{"formula": "Cu2ZnMn(AsO4)2", "sg": "#12", "xc": "HSEsol", "calculated minimum direct energy gap [eV]": 1.83, "ρ [g/cm3]": 5.62, "decomposition energy (negative if stable) [meV/atom]": 55}
{"formula": "LiMg2BiTe", "sg": "#24", "xc": "HSE06", "calculated minimum direct energy gap [eV]": 1.85}
{"formula": "SrYGaTe4", "sg": "P-1", "xc": "r2SCAN", "calculated minimum direct energy gap [eV]": 0.70}
{"formula": "Li2Ba2O3", "sg": "#139", "xc": "HSE06", "calculated minimum direct energy gap [eV]": 3.60, "calculated band gap including spin-orbit coupling [eV]": 3.35}
{"formula": "Bi2PdHfSe6", "sg": "#164", "xc": "r2SCAN+rVV10", "calculated minimum direct energy gap [eV]": 0.17}
{"formula": "Fr2Te", "sg": "Fm-3m", "xc": "r2SCAN", "calculated minimum direct energy gap [eV]": 2.19}
{"formula": "tricarbon disulfide", "sg": "#64", "xc": "HSE06", "calculated minimum direct energy gap [eV]": 2.55}
{"formula": "BiSb2Se5", "sg": "#12", "xc": "r2SCAN+rVV10", "calculated minimum direct energy gap [eV]": 0.94}
{"formula": "Ag4Hg3Sn2Se9", "sg": "#1", "xc": "HSE06", "calculated minimum direct energy gap [eV]": 1.00, "calculated band gap including spin-orbit coupling [eV]": 0.95}
{"formula": "InNbO3", "sg": "Pbca", "xc": "r2SCAN", "calculated minimum direct energy gap [eV]": 1.29}
{"formula": "BPSe3", "sg": "P-3", "xc": "r2SCAN+rVV10", "calculated minimum direct energy gap [eV]": 2.55}
{"formula": "CsAsTe", "sg": "I-4", "xc": "HSE06", "calculated minimum direct energy gap [eV]": 2.10, "calculated band gap including spin-orbit coupling [eV]": 1.82}
{"formula": "rutile tin(IV) oxide", "xc": "HSE06", "calculated minimum direct energy gap [eV]": 2.93, "ρ [g/cm3]": 6.94, "decomposition energy (negative if stable) [meV/atom]": -458, "experiment": "band gap 3.6 eV (bulk), density 7 g/cm³ (288 to 298 K)"}
{"formula": "AgHgBr3", "sg": "#31", "xc": "HSE06", "calculated minimum direct energy gap [eV]": 2.03}
{"formula": "ordered Ba0.5Sr0.5ReO3", "sg": "#225", "xc": "HSE06", "calculated minimum direct energy gap [eV]": 2.83, "ρ [g/cm3]": 8.97, "decomposition energy (negative if stable) [meV/atom]": 41}
{"formula": "Tl2NiGeO5", "sg": "#2", "xc": "r2SCAN+U", "calculated minimum direct energy gap [eV]": 0.42}
{"formula": "ordered Ga0.5Al1.5O3", "sg": "#2", "xc": "HSE06", "calculated minimum direct energy gap [eV]": 5.95, "ρ [g/cm3]": 4.27, "decomposition energy (negative if stable) [meV/atom]": 11, "experiment": "Ga0.5Al1.5O3 (alloy, R-3c): band gap 7.88 eV (film, XPS energy-loss onset)"}
{"formula": "Rb2CrSe2", "sg": "#71", "xc": "HSE06", "calculated minimum direct energy gap [eV]": 2.69}
{"formula": "TlInSiF6", "sg": "#225", "xc": "HSE06", "calculated minimum direct energy gap [eV]": 4.78}
{"formula": "CsCoFeO4", "sg": "#8", "xc": "HSE06", "calculated minimum direct energy gap [eV]": 2.90, "ρ [g/cm3]": 3.72, "decomposition energy (negative if stable) [meV/atom]": 53}
{"formula": "Ni2MnTiO6", "sg": "R3", "xc": "r2SCAN+U", "calculated minimum direct energy gap [eV]": 2.18}
{"formula": "Ca2LaGaS5", "sg": "#123", "xc": "r2SCAN", "calculated minimum direct energy gap [eV]": 1.15}
{"formula": "Ni7Fe22O40", "sg": "#3", "xc": "r2SCAN+U", "calculated minimum direct energy gap [eV]": 2.16}
{"formula": "SrRu2Te5", "sg": "#14", "xc": "r2SCAN+rVV10", "calculated minimum direct energy gap [eV]": 1.09}
{"formula": "Li4Si3(BF4)4F12", "sg": "#217", "xc": "HSE06", "calculated minimum direct energy gap [eV]": 9.64}
{"formula": "Sr2RuIO6", "sg": "P-1", "xc": "r2SCAN", "calculated minimum direct energy gap [eV]": 0.36}
{"formula": "Zn3WO5", "sg": "#36", "xc": "r2SCAN", "calculated minimum direct energy gap [eV]": 0.71}
{"formula": "Mg2WSe4", "sg": "#14", "xc": "r2SCAN+rVV10", "calculated minimum direct energy gap [eV]": 1.56}
{"formula": "gadolinium orthoaluminate perovskite", "xc": "HSE06", "calculated minimum direct energy gap [eV]": 6.83, "experiment": "optical gap 7.08 eV (host exciton energy)"}
{"formula": "AlRhS3", "sg": "R3c", "xc": "r2SCAN+rVV10", "calculated minimum direct energy gap [eV]": 0.94}
{"formula": "Pt2TiO6", "sg": "#10", "xc": "HSE06", "calculated minimum direct energy gap [eV]": 1.66, "ρ [g/cm3]": 9.37}
{"formula": "K3Li2Ti2F11", "sg": "#12", "xc": "r2SCAN+U", "calculated minimum direct energy gap [eV]": 1.92}